Calculated properties

When CaZn₂₅OS₂₅ (R3) is calculated with r2SCAN meta-GGA, the mean atomic volume is 20 Å^3/atom.
We ran GGA-PBE on Co₅Ir₃P₄ (P-42m) and found that its mean atomic volume is 13 Å^3/atom.
When CaThSi2 (Pmmn) is calculated with the learned potential PET-MAD, at its own relaxed structure and not DFT's, the volume after relaxation with a machine learning potential is 23.70 Å^3/atom, the ML-potential energy of formation for structures optimised with the same potential is -0.658 eV atom⁻¹ and the MLIP energy above competing phases (MLIP-relaxed structures) is 29 meV atom⁻¹.
We ran r2SCAN meta-GGA on SrY₄S₅ (I4/mmm) and found that its surface energy γ of the lowest-energy face in its most stable termination is 0.52 J/m² and its Φ (lowest-energy face, lowest-energy termination) is 1.35 eV.
When SnO2 with 15% GeO2, doped with 10^15.4 cm⁻³ N, grown at 600 °C with anion share 1 is calculated with our DFT code (r2SCAN) (remark: an upper limit), the common logarithm of the solubility per cubic centimeter is 10.00.
When BaYS₂ (Fd-3m) is calculated with r2SCAN meta-GGA, the net magnetic moment μ is 0.0 μ_B/atom.
In experiments on La (P63/mmc), the work function is 3.5 eV (photoelectric measurement). We ran GGA-PBE on β-lanthanum(331) and found that its electron work function is 2.9 eV.
We ran r2SCAN+rVV10 on AcPt₂Sn(001) (Pmma) and found that its electron work function is 3.5 eV.
We ran r2SCAN meta-GGA on Lu₅ScGa₁₀O₂₄ (C2) and found that its mean atomic volume is 11 Å^3/atom.
We ran Quantum ESPRESSO (PBE, charged gate) on CN|Ge1Si1|H at −1.7% strain with 25×10¹² electrons per cm² and found that its Stark shift of E_g is 74 meV.
We ran r2SCAN+rVV10 on BaCN₂ (barium cyanamide) (R-3m) and found that its net magnetic moment μ is 0.0 μ_B/atom.
We ran r2SCAN meta-GGA on SrAl₆ (P4₂/mnm) and found that its mean atomic volume is 20 Å^3/atom.